Computed values

Calculations on the lead aluminum niobium oxide Pb2AlNbO6 (No. 225) with SevenNet-l3i5 (machine-learned potential) yield a lowest zone-centre optic mode frequency (negative when imaginary) of -32.61 1/cm.

With SevenNet-0 (machine-learned potential), we obtain for the sodium gold manganese telluride NaAu3MnTe4 (No. 215) a cell volume per atom of 32.0 A^3/atom.

With evGW@r2SCAN, we obtain for LiAs3O8 (C2/m) (+3% biaxial strain in the (001) plane) a theoretical lowest direct band-gap energy E_dir of 4.410 eV.

Calculations on intermetallic MnRh4Au (No. 2) with SevenNet-l3i5 (machine-learned potential) yield a B_0 of 190 GPa.

With r2SCAN meta-GGA, we obtain for the sodium scandium cobalt oxide Na2ScCoO4 (No. 10) a cell volume per atom of 10.5 A^3/atom.

Calculations on AlScYLaO6 (No. 146) (uniaxial [11-20] strain of -1.5%, laterally clamped) with DFT-LDA yield a theoretical bandgap energy of 4.24 eV.

Calculations on D03 Mn3Si (uniaxial [111] strain of +1%) with MACE-MPA-0 (machine-learned potential) yield a cell volume per atom of 10.9 A^3/atom. Experiment gives unstrained Mn3Si (Fm-3m) a volume of 11.71 Å³/atom (diffraction).

With DFT (PBEsol), we obtain for cubic TiCaO3 (No. 221) a ΔE_f of -3.22 eV/atom. When TiCaO3 (Pnma) is measured, the formation enthalpy is -1660.6 kJ/mol, or -3.4422 eV/atom (298 K).

With HSE06+BSE, we obtain for HfAsO4F (No. 12) an exciton binding energy (lowest direct state) of 1.609 eV, a lowest bright exciton energy of 5.154 eV and a n at 589 nm including e–h interaction of 1.871.

Calculations on Cu5PS4Cl2 (No. 38) with MACE-MPA-0 (machine-learned potential) yield a ΔE_f of -0.30 eV/atom.

With EAM (force field), we obtain for Ti3MoCu3 (R3m) (at 1.5 GPa) a cell volume per atom of 15.3 A^3/atom.

Calculations on AgAu4InSn2 (Pmm2) with PET-MAD-S 1.6 (machine-learned potential) (remark: doubtful: it relaxed to a cell whose proportions differ from the given one's by over 8%; without LO-TO splitting) yield an ω_max(Γ) of 153 1/cm.